Calculated properties

- Ru2Se3Br [R-3]: r2SCAN mean atomic volume 18.3 Å^3/atom
- Sc3Co2CuC3 [Cccm]: r2SCAN density 4.94 g/cm³, cohesive energy 5.71 eV/atom, D(EF) 0.29 per eV per atom
- MnCrF6 [P-1]: r2SCAN+U+rVV10 density 4.00 g/cm³
- KTcO2F [P4/mmm]: r2SCAN density 4.85 g/cm³, formation energy with respect to competing phases 162 meV per atom, cohesive energy 4.74 eV/atom, D(EF) 0.21 per eV per atom
- Hf2Ti3Al [P-6m2]: r2SCAN net spin moment 0.13 μ_B/atom
- Sc2RhIr4AlB2 [Cmmm]: r2SCAN density 12.64 g/cm³, formation energy with respect to competing phases 89 meV per atom, cohesive energy 6.72 eV/atom, D(EF) 0.14 per eV per atom
- tavorite V(PO4)F: r2SCAN+U formation energy from the elements -2.58 eV/atom
- P3N3Br10 [Cm]: PBE+D3 formation energy from the elements -0.20 eV/atom
- Li2ZnGeO4 [I-42m], no spin: r2SCAN+U formation energy from the elements -2.10 eV/atom
- BaSiN2 [C2/c]: r2SCAN+rVV10 computed band gap Eg 2.63 eV; vs measured: BaSiN2 (Cmce): band gap 4.1 eV (powder, diffuse reflectance)
- RhO(OH) [R3m]: r2SCAN formation energy from the elements -0.97 eV/atom
- MgTiN2 [R-3m]: HSE06 computed band gap Eg 1.29 eV
- Sr2InTaO6 [Fm-3m]: PBEsol, harmonic PBEsol frequency of the lowest zone-center optical mode (imaginary given as negative) -176 1/cm, GGA-PBEsol frequency of the top Gamma-point phonon excluding the LO shift 865 1/cm, lowest cell-doubling zone-boundary phonon frequency from PBEsol (imaginary frequencies given as negative) -164 1/cm, PBEsol frequency of the most unstable phonon mode (negative, or 0 if no mode is unstable) -176 1/cm, maximum lattice vibrational frequency at the PBEsol level 865 1/cm
- BaCa2(O2)3 [P6_3/mcm]: r2SCAN density 3.68 g/cm³, formation energy with respect to competing phases 150 meV per atom, cohesive energy 4.57 eV/atom
- NaLuMo2O8 [P2]: r2SCAN formation energy from the elements -2.55 eV/atom
- Rb10Cd3O8 [Cm]: r2SCAN computed band gap Eg 1.36 eV
- Fe3Rh [Pm-3n]: PBE formation energy from the elements 0.01 eV/atom
- CsLuZnO3 [Cmcm]: G₀W₀@r2SCAN (with r2SCAN's spin-orbit coupling added) computed lowest direct G₀W₀ quasiparticle gap including SOC 4.91 eV, computed minimum direct gap minus fundamental gap from G0W0 with spin-orbit coupling 0.01 eV
- LuHBr2 [Immm]: r2SCAN+rVV10 mean atomic volume 26.0 Å^3/atom
- CrVOF5 [P2_1]: PBE net spin moment 0.00 μ_B/atom
- BaFeAlSe4 [P1]: r2SCAN+rVV10 mean atomic volume 28.1 Å^3/atom
- TlInCl2 [Pnma]: r2SCAN+rVV10 density 5.59 g/cm³, formation energy with respect to competing phases 28 meV per atom, cohesive energy 3.01 eV/atom
- BaCu2P4 [Fddd]: r2SCAN+rVV10 net spin moment 0.00 μ_B/atom
- CrSb3O6 [C2]: r2SCAN+U (remark: the magnetic order is undecided) max. atomic moment 2.46 μ_B, Js 0.00 T, E(lowest non-FM order) − E(FM) -1 meV per magnetic atom
- rhombohedral GeSe [R3m]: r2SCAN+rVV10 formation energy from the elements -0.19 eV/atom; vs measured: GeSe (Pnma): formation enthalpy -50.3 kJ/mol, or -0.26066 eV/atom (298.15 K)
- NaCaBi [F-43m]: r2SCAN computed Eg^dir 1.60 eV, computed band gap with SOC 1.18 eV
- K2Co2O5 [R-3m]: r2SCAN+U net spin moment 0.00 μ_B/atom
- alpha-AgGaO2 [R-3m]: HSE06 mean atomic volume 12.0 Å^3/atom; vs measured: AgGaO2 (Pna21): volume 13.59 Å³/atom (293 K, diffraction)
- TaON [P2_13]: r2SCAN net spin moment 0.00 μ_B/atom
- NeSn2O2 [I4/mmm]: r2SCAN+rVV10 computed Eg^dir 3.23 eV
- SiPN3 [Cc]: PBE mean atomic volume 11.5 Å^3/atom
- GdS2 [P21/c]: PBE computed band gap Eg 0.43 eV